Simulation summary

According to PET-OMAD-S+D3(BJ) (machine-learned potential), orthorhombic HfF2I2 (Cmmm) (under 1 GPa pressure) (remark: without LO-TO splitting) has a highest zone-center phonon of 473 cm-1.

At the DFT (PBEsol) level, Ge3N4 (P31c) (remark: without LO-TO splitting) shows a highest zone-center phonon of 876 cm-1. In the lab, Ge3N4 (Fd-3m) shows a highest zone-centre phonon of 854 cm⁻¹ (polycrystal, Raman).